First-principles data

Sc4InN5 (Immm), neutral N vacancy (site 2 of 3), 30-atom cell, from the pure elements by MACE-MPA-0 (machine-learned potential) → E_form 2.24 eV
Mg3Sb2 (Pn-3m) by PET-OMat-S (machine-learned potential) → average volume per atom 29.8 Å3/atom; vs measured: Mg3Sb2 (P-3m1): volume 26.18 Å³/atom (diffraction)
NaNbSe2 (11-20) surface (P6_3/mmc), 5.3 Å film by GGA-PBEsol → surface energy 0.94 J/m^2
tetragonal potassium bifluoride, Ca-on-K substitution, 1 in 8 by GGA-PBEsol → substitutional energy 0.97 eV